Calculated properties

compound, space group, case, functional, remark, average volume per atom [Å³ per atom], lab value
orthorhombic W2TiVO8, "Immm, no. 71", -2.4% biaxial strain in the (001) plane, PET-OMat-S (machine-learned potential), not the ground state; doubtful: it relaxed to a cell whose proportions differ from the given one's by over 8%, 11, -
tetragonal La2ScInO6, "P4/mmm, no. 123", -, DFT (PBE), -, 14, -
Cd2Hg2STe3, Pm, -1.2% biaxial strain in the (100) plane, PET-OMAD-S+D3(BJ) (machine-learned potential), -, 31, -
LiInSn2O6, Pmm2, -, DFT (PBEsol), -, 14, -
tetragonal Sr2ZrSnO6, "P4/mbm, no. 127", -, MACE-MPA-0 (machine-learned potential), -, 14, -
CdIn2SiO6, P-6m2, -, SevenNet-l3i5 (machine-learned potential), -, 13, -
trigonal TiCl2, "P-3m1, no. 164", at 0.5 GPa, DFT-LDA, -, 18, -
Li2Ni2TeO6, C2/m, -, PBE+U, -, 11, -
cubic Cs2SiF6, "Fm-3m, no. 225", -, PBEsol+D3, -, 18, volume = 19.52 Å³/atom (diffraction)
orthorhombic RbLiTa2O6, "Pmm2, no. 25", -, MACE-MPA-0 (machine-learned potential), -, 13, -
tetragonal FeCoO2, "P4/mmm, no. 123", +0.75% biaxial strain in the (001) plane, PET-OMat-S (machine-learned potential), not the ground state, 10, -
monoclinic ordered Sn0.625Ge0.125Si0.25, "Cm, no. 8", -, GFN1-xTB (tight binding), -, 29, -
trigonal Mo3Si5C8, "P3m1, no. 156", +2% biaxial strain in the (10-10) plane, PET-OMAD-S (machine-learned potential), -, 11, -
Al3PAs2, Imm2, +2% uniaxial strain along [010], r2SCAN meta-GGA, -, 22, -
trigonal Au3Cu3Sn5Bi, "P3m1, no. 156", -, r2SCAN meta-GGA, -, 21, -
cubic double perovskite Cs2AgInBr6, -, at 4.5 GPa, DFT (PBEsol), -, 29, -